* Ba₃NaSbO₆ [#167]: r²SCAN mean atomic volume 17 Å^3/atom
* CdBaAsI [#164]: r2SCAN+rVV10 mean atomic volume 35 Å^3/atom
* BiLiS₂ [#166]: r²SCAN mean atomic volume 22 Å^3/atom
* ZnCu₃Li₂ [#164]: r²SCAN mean atomic volume 12 Å^3/atom
* Li7BaZn2 [R3m]: r²SCAN mean atomic volume 22 Å^3/atom
* Li3PS4 [I-43m]: r²SCAN mean atomic volume 18 Å^3/atom
* Al₂BP₃O₁₂ [#82]: r²SCAN mean atomic volume 13 Å^3/atom
* V₂O₅ (vanadium pentoxide) [#85]: r2SCAN+U+rVV10 mean atomic volume 12 Å^3/atom [measured: V2O5 (Pmmn): volume 12.65 Å³/atom (diffraction)]
* forsterite (Mg2SiO4) [Pnma]: HSE06 mean atomic volume 10 Å^3/atom [measured: volume 10.34 Å³/atom (diffraction)]
* Cu₂CeP₂ [#164]: r²SCAN mean atomic volume 17 Å^3/atom
* CuZnSeBr [Pmmn]: r2SCAN+D4 mean atomic volume 22 Å^3/atom
* InLiSiSe₄ [#17]: r2SCAN+rVV10 mean atomic volume 26 Å^3/atom